Computed values

1. SZr2 in #194: GFN1-xTB (tight binding) (remark: without LO-TO splitting) highest phonon wavenumber at q = 0 (without LO–TO splitting) 158 cm⁻¹
2. Al6AsPS4 in #12, using the Sc6AsPS4 cell parameters: PET-MAD-S 1.6 (machine-learned potential) (remark: without LO-TO splitting) highest phonon wavenumber at q = 0 (without LO–TO splitting) 348 cm⁻¹
3. Lu2Al2GaN5 in R-3m: DFT-PBEsol (remark: without LO-TO splitting) highest phonon wavenumber at q = 0 (without LO–TO splitting) 705 cm⁻¹
4. Cl4Ge in #15, under an applied pressure of 3 GPa: rev-vdW-DF2 (remark: without LO-TO splitting) highest phonon wavenumber at q = 0 (without LO–TO splitting) 438 cm⁻¹
5. Ag2CdGeSe2Te2 in #42: DFT-PBEsol (remark: without LO-TO splitting) highest phonon wavenumber at q = 0 (without LO–TO splitting) 237 cm⁻¹
6. Ni2O4Si spinel, (111) plane strained biaxially by +3%: DFT-PBEsol (remark: without LO-TO splitting) highest phonon wavenumber at q = 0 (without LO–TO splitting) 786 cm⁻¹ [experiment: unstrained Ni2O4Si (Fd-3m): highest zone-centre phonon 848 cm⁻¹ (Raman)]
7. LiPd2Sn in #225: DFT-r2SCAN (remark: without LO-TO splitting) highest phonon wavenumber at q = 0 (without LO–TO splitting) 343 cm⁻¹
8. LaPdSi in #187: vdW-DF-cx (remark: doubtful: it relaxed to a cell whose proportions differ from the given one's by over 8%; without LO-TO splitting) highest phonon wavenumber at q = 0 (without LO–TO splitting) 288 cm⁻¹
9. Se4Tl2Zn in #121: DFT (LDA) (remark: without LO-TO splitting) highest phonon wavenumber at q = 0 (without LO–TO splitting) 213 cm⁻¹
10. wurtzite BeO, (10-10) plane strained biaxially by +1%: DFT (LDA) (remark: without LO-TO splitting) highest phonon wavenumber at q = 0 (without LO–TO splitting) 884 cm⁻¹ [experiment: unstrained BeO (bromellite, P63mc): highest zone-centre phonon 1097 cm⁻¹ (Raman)]
11. CuHg2GaSe4 in I-4: DFT-r2SCAN (remark: without LO-TO splitting) highest phonon wavenumber at q = 0 (without LO–TO splitting) 239 cm⁻¹
12. CaCo2Si2 in #139, [110] axis strained by +3%, remaining dimensions unchanged: MACE-MPA-0 (machine-learned potential) (remark: without LO-TO splitting) highest phonon wavenumber at q = 0 (without LO–TO splitting) 322 cm⁻¹
13. Pd3Ti2 in #12: DFT-HSE06 (remark: doubtful: it relaxed to a cell whose proportions differ from the given one's by over 8%; without LO-TO splitting) highest phonon wavenumber at q = 0 (without LO–TO splitting) 283 cm⁻¹
14. NRu2Zr in #65: DFT-r2SCAN (remark: without LO-TO splitting) highest phonon wavenumber at q = 0 (without LO–TO splitting) 502 cm⁻¹
15. Ba2BrN2 in #15, [100] axis strained by -2.4%, remaining dimensions unchanged: DFT-PBEsol (remark: without LO-TO splitting) highest phonon wavenumber at q = 0 (without LO–TO splitting) 1318 cm⁻¹
16. SiSrZn in #194, using the BaZnSi cell parameters: HISS (remark: without LO-TO splitting) highest phonon wavenumber at q = 0 (without LO–TO splitting) 262 cm⁻¹
17. LiLuNiSn in #216, (001) plane strained biaxially by +2%, remaining dimensions unchanged: DFT-HSE06 (remark: without LO-TO splitting) highest phonon wavenumber at q = 0 (without LO–TO splitting) 365 cm⁻¹
18. 3R-MoS2, under an applied pressure of 2 GPa: rev-vdW-DF2 (remark: without LO-TO splitting) highest phonon wavenumber at q = 0 (without LO–TO splitting) 460 cm⁻¹ [experiment: MoS2 (P63/mmc) at ambient pressure: highest zone-centre phonon 470 cm⁻¹ (300 K, infrared reflectivity)]
19. As2B3Sb in #119: DFT-r2SCAN (remark: without LO-TO splitting) highest phonon wavenumber at q = 0 (without LO–TO splitting) 695 cm⁻¹
20. BaMgPd2Cd2 in P-3m1: DFT-r2SCAN (remark: without LO-TO splitting) highest phonon wavenumber at q = 0 (without LO–TO splitting) 193 cm⁻¹
21. CoNbNiSi2 in #119: DFT-r2SCAN (remark: without LO-TO splitting) highest phonon wavenumber at q = 0 (without LO–TO splitting) 551 cm⁻¹
22. CN2Ti2V in #139: PET-OMAD-S (machine-learned potential) (remark: without LO-TO splitting) highest phonon wavenumber at q = 0 (without LO–TO splitting) 710 cm⁻¹
23. spinel GeNi2O4, under an applied pressure of 12 GPa: rigid-ion Morse (force field) (remark: without LO-TO splitting) highest phonon wavenumber at q = 0 (without LO–TO splitting) 957 cm⁻¹
24. InMg7 in #225: SOGGA (remark: without LO-TO splitting) highest phonon wavenumber at q = 0 (without LO–TO splitting) 263 cm⁻¹
25. N4TiVZr2 in #65: MACE-MPA-0 (machine-learned potential) (remark: without LO-TO splitting) highest phonon wavenumber at q = 0 (without LO–TO splitting) 602 cm⁻¹
26. RhPtNi2Ge2 in P4mm: DFT-PBEsol (remark: without LO-TO splitting) highest phonon wavenumber at q = 0 (without LO–TO splitting) 295 cm⁻¹
27. Cu3Ru2 in #139: MACE-MPA-0 (machine-learned potential) (remark: without LO-TO splitting) highest phonon wavenumber at q = 0 (without LO–TO splitting) 211 cm⁻¹
28. CdCu2GeTe4 in #121: DFT-r2SCAN (remark: without LO-TO splitting) highest phonon wavenumber at q = 0 (without LO–TO splitting) 222 cm⁻¹
29. AgV3 in #65: SevenNet-l3i5 (machine-learned potential) (remark: without LO-TO splitting) highest phonon wavenumber at q = 0 (without LO–TO splitting) 315 cm⁻¹
30. P3Rh4Sr in #123: PET-MAD-S 1.6 (machine-learned potential) (remark: without LO-TO splitting) highest phonon wavenumber at q = 0 (without LO–TO splitting) 396 cm⁻¹
31. BaOSnSr2 in #123: DFT-HSE06 (remark: without LO-TO splitting) highest phonon wavenumber at q = 0 (without LO–TO splitting) 246 cm⁻¹
32. TiNb2Si2C5 in R3m: PET-OMat-S (machine-learned potential) (remark: without LO-TO splitting) highest phonon wavenumber at q = 0 (without LO–TO splitting) 760 cm⁻¹